DFT results

[CHGNet 0.3.0 (machine-learned potential)] VNbO4 (Cmmm), -1% uniaxial strain along [100]: volume = 11.5 Å³ per atom
[rigid-ion Morse (force field)] ordered Ca0.5Sr0.5TiO3 (P4mm), -3% isotropic strain within the (001) plane (remark: doubtful: it relaxed to a cell whose proportions differ from the given one's by over 8%): volume = 11.4 Å³ per atom
[PBEsol] Al1 Ga2 In3 P6 (Cm), +2% [100] uniaxial strain: volume = 23.0 Å³ per atom
[r2SCAN] marcasite-type FeP2 (Pnnm), +4.5% isotropic strain within the (001) plane: volume = 13.5 Å³ per atom
[SevenNet-l3i5 (machine-learned potential)] Fe3 Ga1 Zr2 (P63/mmc), +2.4% isotropic strain within the (10-10) plane: volume = 15.4 Å³ per atom
[PBEsol] Nb1 P1 (Fm-3m): volume = 15.8 Å³ per atom
[PET-MAD-S 1.6 (machine-learned potential)] LaIr3Ge2 (P6/mmm): volume = 17.8 Å³ per atom
[MACE-MPA-0 (machine-learned potential)] Cd3 Se1 Te2 (I-4m2), +0.8% isotropic strain within the (001) plane: volume = 34.7 Å³ per atom
[optB88-vdW] Pb4C3Ge (P3m1): volume = 22.7 Å³ per atom
[rev-vdW-DF2] FeNbSe4 (P-6m2), +1.5% uniaxial strain along [11-20]: volume = 20.4 Å³ per atom
[r2SCAN] ordered Ta0.5Nb0.5N (P3m1), pressure: 5 GPa: volume = 12.8 Å³ per atom
[PET-OMat-S (machine-learned potential)] Ge1 Pb1 Sn2 (Pm): volume = 35.0 Å³ per atom
[PBEsol] Co2 Fe1 Ni1 (P4/mmm), +2.4% isotropic strain within the (001) plane: volume = 10.8 Å³ per atom
[PET-OMAD-S (machine-learned potential)] ordered MgSe0.25Te0.75 (Cm), +1.5% isotropic strain within the (001) plane: volume = 31.8 Å³ per atom
[MACE-MPA-0 (machine-learned potential)] Ge1 Ir3 Si2 Ti3 (P-6): volume = 14.8 Å³ per atom
[PET-OMat-S (machine-learned potential)] NaCl-type BaSe, pressure: 1.5 GPa: volume = 36.0 Å³ per atom; vs expt.: BaSe (Fm-3m) at ambient pressure: volume = 35.94 Å³/atom (diffraction)